| compound | space group | system | functional | mean atomic volume [Å3/atom] | measured |
|---|---|---|---|---|---|
| Co3S4 | Fd-3m | - | PBE | 14.3 | volume = 14.91 Å³/atom (diffraction) |
| GaAl2B3N6 | Cm | -1.5% uniaxial strain along [100] | SevenNet-0+D3(BJ) (machine-learned potential) | 8.2 | - |